Computed values

[r²SCAN] CuAl2O4 spinel: spin polarization P close to the Fermi level = -97.01 %, largest atomic spin magnetic moment = 0.672 Bohr magnetons
[AM05] cubic Mn2CoSn (F-43m, #216) (remark: doubtful: the run may have ended in a false, metastable or unconverged electronic or spin state): spin polarization P close to the Fermi level = -59.73 %, largest atomic spin magnetic moment = 3.261 Bohr magnetons
[HSE] hexagonal VGe2 (P6_222, #180), using the TiGe2 cell parameters (remark: doubtful): spin polarization P close to the Fermi level = -99.82 %, largest atomic spin magnetic moment = 1.253 Bohr magnetons
[r²SCAN] monoclinic Mo2InGaO6 (Pm, #6) (remark: doubtful): spin polarization P close to the Fermi level = 98.17 %
[GGA-PBEsol] triclinic Cu3Nb2O8 (P-1, #2) (remark: not the ground state): spin polarization P close to the Fermi level = -8.52 %, largest atomic spin magnetic moment = 0.541 Bohr magnetons [experimental value: ordered moment 0.69 μB (triclinic, polar helicoidal magnetic phase, powder, for Cu, 1.6 K)]
[HSE] tetragonal ErFe2Si2 (I4/mmm, #139), +2% biaxial (001) strain at constant perpendicular cell length: spin polarization P close to the Fermi level = -4.74 %, largest atomic spin magnetic moment = 2.985 Bohr magnetons
[GGA-PBEsol] trigonal CrFe2Ir9 (P-3m1, #164): spin polarization P close to the Fermi level = 15.10 %, polycrystalline shear modulus in the Voigt-Reuss-Hill approximation = 207.9 GPa, E_Hill = 491.8 GPa, maximum zone-centre vibrational frequency of the computational cell = 234.3 1/cm, largest atomic spin magnetic moment = 2.383 Bohr magnetons, polycrystalline Poisson's ratio ν (Hill average) = 0.182
[r²SCAN] tetragonal VNi2Pd (P4/mmm, #123): spin polarization P close to the Fermi level = 80.33 %, maximum zone-centre vibrational frequency of the computational cell = 268.1 1/cm, largest atomic spin magnetic moment = 1.386 Bohr magnetons
[r2SCAN+rVV10] cubic Ni7Cu (Fm-3m, #225): spin polarization P close to the Fermi level = -75.56 %, largest atomic spin magnetic moment = 0.773 Bohr magnetons
[GGA-PBEsol] CrFe5Ir2N2 (I4/mmm) (remark: doubtful): spin polarization P close to the Fermi level = -21.48 %, polycrystalline shear modulus in the Voigt-Reuss-Hill approximation = 140.1 GPa, E_Hill = 351.3 GPa, maximum zone-centre vibrational frequency of the computational cell = 701.2 1/cm, largest atomic spin magnetic moment = 1.962 Bohr magnetons, polycrystalline Poisson's ratio ν (Hill average) = 0.254
[r2SCAN+D3(BJ)] tetragonal Hf3V3C5N (P4/mmm, #123) (remark: doubtful): spin polarization P close to the Fermi level = 33.75 %
[GGA-PBEsol] cubic Co2Si (Fm-3m, #225) (remark: doubtful): spin polarization P close to the Fermi level = -16.19 %, largest atomic spin magnetic moment = 0.182 Bohr magnetons
[OFR2] TiHg (P4/mmm): spin polarization P close to the Fermi level = 15.52 %, largest atomic spin magnetic moment = 0.800 Bohr magnetons
[r²SCAN] monoclinic Ni2CuAg5 (P2/m, #10) (remark: doubtful): spin polarization P close to the Fermi level = -43.76 %
[r²SCAN] L12 NiPt3 (Pm-3m) (remark: doubtful): spin polarization P close to the Fermi level = -47.57 %
[GGA-PBEsol] rhombohedral WNi4 (R-3m, #166): spin polarization P close to the Fermi level = -53.51 %, polycrystalline shear modulus in the Voigt-Reuss-Hill approximation = 43.25 GPa, E_Hill = 122.1 GPa, C11 = 311.5 GPa, C12 = 254.5 GPa, C13 = 132.6 GPa [experimental value: WNi4 (alloy, Fm-3m): Young's modulus 253 GPa (film, nanoindentation)]
[r2SCAN+D3(BJ)-ATM] rhombohedral CaCuF6 (R-3, #148), -1.6% equibiaxial strain in (0001): spin polarization P close to the Fermi level = 100 %, largest atomic spin magnetic moment = 0.663 Bohr magnetons, E_strained − E_unstrained = 0.800 meV atom⁻¹, mean biaxial stress (tension positive) = -0.858 GPa
[r²SCAN] Sc2TiIn3 (P4/mmm): spin polarization P close to the Fermi level = 26.54 %
[r²SCAN] cubic Ba2IrPdO6 (Fm-3m, #225), using the Ba2IrNiO6 cell parameters (remark: doubtful): spin polarization P close to the Fermi level = -44.71 %, largest atomic spin magnetic moment = 1.328 Bohr magnetons
[AM05] tetragonal CoIrNi2Cu8 (I4/mmm, #139) (remark: doubtful): spin polarization P close to the Fermi level = -23.10 %
[r²SCAN] cubic K2HfRuO6 (Fm-3m, #225): spin polarization P close to the Fermi level = 91.61 %, largest atomic spin magnetic moment = 1.169 Bohr magnetons
[GGA-PBEsol] Sc3Co2Ga (P4/mmm) (remark: doubtful): spin polarization P close to the Fermi level = 27.23 %
[r²SCAN] HfVNi2Ge4 (P4mm): spin polarization P close to the Fermi level = -33.24 %, largest atomic spin magnetic moment = 0.953 Bohr magnetons
[GGA-PBEsol] tetragonal DyTi2Co2 (I4/mmm, #139), +1.5% uniaxial deformation along [100], cell otherwise fixed: spin polarization P close to the Fermi level = -63.28 %, largest atomic spin magnetic moment = 4.777 Bohr magnetons, axial stress under uniaxial loading (tensile positive) = 2.890 GPa